In experiments on Ga3AlN4 (alloy, P63mc), the band gap is 3.95 eV (film, 106 nm, 300 K, spectroscopic ellipsometry). According to DFT-PBEsol, Ga3AlN4 (P-43m) (-1% biaxial strain in the (001) plane) has a calculated smallest direct gap of 2.348 eV.

According to PBE+D4, KBeN (Cmce) (remark: doubtful: it includes the strain energy of another functional's geometry) has a formation energy of -0.54 eV per atom.

According to DFT-PBE, CaCuO2 (P4/mmm) has an elastic Debye temperature of 527.5 K.

According to WC, cubic perovskite calcium hafnate (Pm3̄m) has a volume of 13.5 Å³ per atom.

According to MACE-MPA-0 (machine-learned potential), Sr₂RuNbO₆ (C2/m) (+1.6% (001) biaxial strain, out-of-plane dimension fixed) has an energy relative to the unstrained cell of 6.741 meV/atom and a mean in-plane stress, positive in tension of 5.021 GPa.

According to PBE+D3(BJ), MgSnO₂ (P4mm) (under 4 GPa pressure) (remark: doubtful) has a mean electron effective mass of 0.58 electron masses.

According to SevenNet-0 (machine-learned potential), γ-Nb₄N₃ (I4/mmm) (+3% isotropic strain within the (001) plane) has a volume of 12.7 Å³ per atom.

At the DFT-PBE level, TaNiGe (P4/nmm) shows a density of states within about 0.2 eV of the Fermi level of 0.794 states/eV per atom.

At the DFT-r2SCAN level, LaZr₃Si₄ (Pm) (-0.75% isotropic strain within the (001) plane) shows a volume of 19.5 Å³ per atom.

At the rev-vdW-DF2 level, Zr2Si3C3Sn2 (R3m) (on the lattice of Pb2Si3C3Sn2) shows a mean distance to the nearest neighbour of 2.294 Å and a mean distance from the Zr site to its first shell of neighbours of 3.202 Å.

When FeCoPtNi (alloy, Fm-3m) is measured, the saturation moment per atom is 1.452 μB (50 K, isothermal magnetization). According to DFT-PBE, FeCoPtNi (Pmmm) has a net magnetic moment of 1.38 μB per atom.

According to DFT-PBEsol, KInS₂ (R3̄m) (+0.75% isotropic strain within the (0001) plane) has a static dielectric constant of 13.1.

According to DFT (LDA), VSnAs₂Cl₂ (P2/m) (under 0.5 GPa pressure) has a density of states within about 0.2 eV of the Fermi level of 0.571 states/eV per atom, a spin polarisation near the Fermi level of 29.28 % and a largest spin moment on one atom of 0.489 μB.

According to DFT-PBEsol, WRuIrCo (Pmmm) (ε_[100] = -1.5%, uniaxial) has a volume of 13.2 Å³ per atom.

At the MEAM (force field) level, TiCo (Pm3̄m) (-0.75% isotropic strain within the (001) plane) (remark: without LO-TO splitting) shows a highest zone-center phonon frequency of 309 cm⁻¹.

At the PET-OMat-S (machine-learned potential) level, Ba4BiSb (I4mm) (-3% biaxial strain in the (001) plane) shows an energy relative to the unstrained cell of 10.73 meV/atom and a mean in-plane stress, positive in tension of -1.341 GPa.